Simulation summary

- aragonite-type neodymium borate, at 3 gigapascals: GGA-PBEsol maximum atom-resolved spin moment 2.828 μ_B
- ScIn$_{4}$AlN$_{6}$ (Cm, no. 8), under uniaxial strain of +1% in the [100] direction: GGA-PBE maximum first-shell bond length around aluminum 2.002 Å, average transverse strain -0.309 %
- GeTi3C3Sn (P3m1): rev-vdW-DF2 electronic density of states near the Fermi level (within about 0.2 eV) 0.564 states/eV per atom
- WMoSe2Te2, sheet: HSE03 calculated energy band gap 0.40 eV
- HgCr2S4 (Fd-3m): GGA-PBEsol E$_{f}$ -0.59 eV per atom
- La$_{2}$Mn$_{2}$SnO$_{9}$ (C2/m, no. 12): PBE+U unit-cell parameter a 17.18 Å, unit-cell parameter b 6.135 Å, c-axis length 7.621 Å, lattice angle β of the conventional cell 112.7 deg
- La2Cl3I3 (Amm2), +0.75% uniaxial strain along [100]: MACE-MPA-0+D3(BJ) (machine-learned potential) mean atomic volume 32.0 Å³ per atom
- Cs4I3Br (Im-3m), at 1.5 GPa: GGA-PBE unit-cell parameter a 8.890 Å, density ρ 4.690 g/cm^3, mean NN distance 3.850 Å, shortest center-to-vertex distance in the Br coordination polyhedron 3.850 Å, maximum first-shell bond length around bromine 3.850 Å, relative change in volume ΔV/V$_{0}$ -10.40 %
- Ti$_{2}$Ta$_{2}$Co$_{5}$Ni (P4/mmm, no. 123): WC electronic density of states near the Fermi level (within about 0.2 eV) 1.083 states/eV per atom, spin polarization near the Fermi level 4.22 %, maximum atom-resolved spin moment 0.968 μ_B
- WTe2, sheet: GGA-PBE harmonic mean of the directional hole effective masses 0.407 m_e
- Li2GaAlGe2 (Ima2): PBE+D3 (remark: doubtful: it includes the strain energy of another functional's geometry) E$_{f}$ -0.32 eV per atom
- HfTa$_{2}$ (Fd-3m, no. 227): GGA-PBEsol unit-cell parameter a 7.746 Å, density ρ 15.45 g/cm^3, mean NN distance 2.896 Å
- ZnGeN2 (Pmn21): PW91 energy difference ΔE with respect to the Pna21 ordered configuration 142.1 meV/atom
- Pb2ZrTiO6 (Pmm2), +2.25% shear strain between [100] and [001]: GGA-PBE energy relative to the unstrained structure 0.039 meV/atom, shearing stress 0.268 GPa
- NaBiPb$_{2}$O$_{6}$ (P4mm, no. 99): GGA-PBE (remark: doubtful) harmonic mean of the directional hole effective masses 1.883 m_e
- Sc$_{3}$B$_{5}$N$_{8}$ (Pmm2, no. 25): LDA electronic density of states near the Fermi level (within about 0.4 eV) 0.092 states/eV per atom
- Cd$_{3}$ZnSeTe$_{3}$ (R3m, no. 160): PET-OMat-S (machine-learned potential) elastic constant C$_{44}$ 13.22 GPa, Poisson's ratio (Voigt–Reuss–Hill average) 0.326, longitudinal acoustic velocity (polycrystalline average) 3.270 km/s, polycrystalline shear wave velocity 1.660 km/s, θ$_{D}$^el 172.8 K
- YGaAl2N4 (P3m1), on the lattice of ScGaAl2N4: PW91 calculated energy band gap 1.93 eV
- ordered Ge$_{0.25}$Si$_{0.75}$O$_{2}$ (Cmmm, no. 65): GGA-PBE conduction-band effective mass 0.42 m_e
- Sc2AlGaAs4 (P4/mmm): PET-MAD-S 1.6 (machine-learned potential) (remark: without LO-TO splitting) highest phonon wavenumber at q = 0 (without LO–TO splitting) 248 cm-1
- BaSrRu$_{2}$O$_{6}$ (Fm-3m, no. 225): vdW-DF-cx electronic density of states near the Fermi level (within about 0.2 eV) 0.587 states/eV per atom, spin polarization near the Fermi level 6.19 %, maximum atom-resolved spin moment 0.952 μ_B
- Gd$_{2}$MnAlO$_{6}$ (R-3, no. 148), at 16 gigapascals: GGA-PBE net magnetic moment μ 1.79 Bohr magnetons per atom
- L12 ScPt$_{3}$: PET-OMat-S (machine-learned potential) bulk modulus B 195 GPa
- La$_{2}$FeScO$_{6}$ (R-3, no. 148): GGA-PBE (remark: doubtful) net magnetic moment μ 0.10 Bohr magnetons per atom
- Y2AlSi2 (Immm): r²SCAN mean atomic volume 20.3 Å³ per atom; vs experiment: volume = 20.17 Å³/atom (diffraction)
- BaCaTi$_{2}$O$_{6}$ (P4/mmm, no. 123), under uniaxial strain of +1.6% in the [110] direction: GGA-PBE energy relative to the unstrained structure 2.444 meV/atom, uniaxial normal stress (compression negative) 4.164 GPa
- hexagonal gallium mononitride: HSE06+D3(BJ) calculated energy band gap 3.24 eV; vs experiment: band gap = 3.4 eV (wurtzite, at Γ)
- Si$_{4}$CGe$_{3}$ (Amm2, no. 38), under uniaxial strain of +1.6% in the [010] direction: GGA-PBEsol (remark: doubtful) electronic density of states near the Fermi level (within about 0.2 eV) 0.138 states/eV per atom
- Hf2W2N5 (C2/m), +4.5% biaxial strain in the (001) plane: LDA mean atomic volume 11.7 Å³ per atom
- KLaCr2O6 (P4/mmm), at 2 GPa: GGA-PBE relative change in volume ΔV/V$_{0}$ -1.111 %
- Hf3C2 (P63/mmc): rSCAN electronic density of states near the Fermi level (within about 0.2 eV) 0.247 states/eV per atom
- scheelite-type thorium orthogermanate, -0.75% isotropic strain within the (001) plane: HSE03 calculated smallest valence-to-conduction band gap at the same k-point 5.887 eV